Calculated properties

With HSE06+D3(BJ), we obtain for an atomically thin sheet of SbAt₃ [No. 148] (1 ML) a calculated smallest direct gap of 2.516 eV and an orientationally averaged effective hole mass (harmonic average) of 1.042 mₑ.
With PBEsol, we obtain for CuSr₂Ge₂O₇ [No. 113] a V/N of 14.8 Å3/atom.
With optB88-vdW, we obtain for epsilon-Ti2N [P42/mnm] a mean density of states in a window of roughly ±0.4 eV centred on EF of 0.535 states/eV per atom.
With SCAN+rVV10, we obtain for the (100) surface of Rh2InSn [I4/mmm] (4.4 Å film) an E_surf of 1.33 J/m².
Calculations on a neutral vanadium-on-Ta antisite defect in VTaO₅ [No. 129] (28-atom supercell) with PBEsol yield a mean outward displacement of first-shell atoms from the defect site of -0.088 Å and a largest atomic shift in the host crystal of 0.178 Å.
With r2SCAN+SOC, we obtain for TaMoIr2 [P4/mmm] a mean density of states in a window of roughly ±0.4 eV centred on EF of 0.734 states/eV per atom.
Calculations on Fe2PtAl3 [P4/mmm] with PBEsol yield an a of 2.912 Å, a unit cell dimension c of 8.703 Å, a theoretical density of 8.723 g/cm³, a mean nearest-neighbor separation of 2.478 Å and a shortest interatomic distance d_min of 2.435 Å.
Calculations on SnBa₂Te₃ [No. 15] with HSE06 yield a calculated energy gap of 2.26 eV.
Calculations on the point defect Sb_Te (site 4 of 5) in ZnHg₃CdTe₅ [No. 160] (on 1 of 20 sublattice sites) with r²SCAN yield a substitution energy of 1.47 eV.
With r2SCAN+D3(BJ)-ATM, we obtain for the point defect Pd_Ga (site 1 of 2) in Ga₄CaO₇ [No. 15] (12.5% Pd-doped) a calculated largest gap near EF of 1.302 eV and a calculated occupied-unoccupied gap of 1.302 eV.
Calculations on Ni₂RuW [No. 123] with LDA yield a mean density of states in a window of roughly ±0.4 eV centred on EF of 0.761 states/eV per atom.
Calculations on La8Ir3Te4Se [R-3m] with r²SCAN yield a mean density of states in a window of roughly ±0.4 eV centred on EF of 0.691 states/eV per atom.
Calculations on a thin film exposing the (112̄0) face of InCdPSe (~8 Å thick, indexed on the ordered crystal's axes) with optB86b-vdW yield an E_vac − E_CBM of 4.30 eV.
Calculations on the point defect Zn_In (site 3 of 3) in In₆As₅Sb [No. 115] (4.17% Zn-doped) with r²SCAN yield a calculated occupied-unoccupied gap of 0.000 eV.
With HSE06, we obtain for a (112̄0)-oriented Al₂GaN₂P surface [No. 156] (5.0 Å slab) an E_vac − E_VBM of 5.57 eV.
Calculations on the point defect Va_O× (3-fold site) in KH₃O₂ [No. 14] (vs. pure elements, 24 atoms/cell) with r²SCAN yield an E_f of 3.91 eV.
Calculations on a (112̄0)-oriented AlCu₇ surface [No. 166] (6.4 Å slab) with LDA yield a calculated energy gap of 0.00 eV.
Calculations on Sr2MgP2 [Cmc21] with HSE06 yield a calculated energy gap of 2.01 eV.
Calculations on Ba4MgZn3Ge4 [Imm2] with HSE06 yield a mean density of states in a window of roughly ±0.4 eV centred on EF of 0.173 states/eV per atom.
As measured, undoped CaSiN2 (Pbca) has an optical gap of 4.5 eV (at an unstated temperature, by diffuse reflectance). Calculations on the point defect P_N (site 1 of 2) in CaSiN₂ [No. 33] (on 1 of 16 sublattice sites) with RS-DDH yield a calculated largest gap near EF of 5.085 eV and a calculated occupied-unoccupied gap of 5.085 eV.
Calculations on RuMo₅Nb₆ [No. 71] with HISS yield a mean density of states in a window of roughly ±0.4 eV centred on EF of 0.491 states/eV per atom.
Calculations on a (100)-oriented SnIn₄Te₅ surface [No. 139] (4.4 Å slab) with optB88-vdW yield an E_vac − E_CBM of 4.40 eV.
With r²SCAN, we obtain for the point defect Va_Ga× in Ga₂V₅Si [No. 69] (32-atom supercell) a mean density of states in a window of roughly ±0.4 eV centred on EF of 0.617 states/eV per atom.
With HSE06, we obtain for the (010) surface of K2VCl3F [Immm] (9.8 Å film) (remark: not the ground state) an E_vac − E_CBM of 1.41 eV.
With HSE06, we obtain for a neutral Cr vacancy (site 1 of 2) in Cr2MoVO6 [R3] (40-atom cell) a mean density of states in a window of roughly ±0.4 eV centred on EF of 0.030 states/eV per atom, a near-EF spin polarization of -100 %, a total spin moment per cell of 4 Bohr magnetons and a maximum local spin moment of 2.480 Bohr magnetons.
With r²SCAN, we obtain for the point defect Nᵢ× in RuNiCaGe₂ [No. 119] (25-atom supercell) a largest atomic shift in the host crystal of 0.479 Å.
Calculations on Zn₄Cu₂Y₃ [No. 12] with HSE12s yield a mean density of states in a window of roughly ±0.2 eV centred on EF of 0.690 states/eV per atom.
With HSE06, we obtain for the (100) surface of LaAu2GaSi [P4/nmm] (8.7 Å film) (remark: doubtful: it includes the strain energy of another functional's geometry) an E_surf of 1.21 J/m².
With r²SCAN, we obtain for a (001)-oriented RhMg₂Sr surface [No. 63] (4.0 Å slab) (remark: doubtful) a vacuum work function of 3.38 eV.
With PET-OMAD-S (machine-learned potential), we obtain for the point defect Ga_Al in AlNbZrC [No. 186] (on 1 of 8 sublattice sites) a substitution energy of -0.21 eV.
With HSE06, we obtain for a neutral Pb-on-Te antisite in Pb3SnSe3Te [P4mm] (32-atom cell) a calculated occupied-unoccupied gap of 0.000 eV.
With r2SCAN-L, we obtain for the point defect Sn_Al (3-fold site) in Al₅InSr₄Ba [No. 187] (on 1 of 20 sublattice sites) (remark: doubtful: it includes the strain energy of another functional's geometry) a substitution energy of -0.68 eV.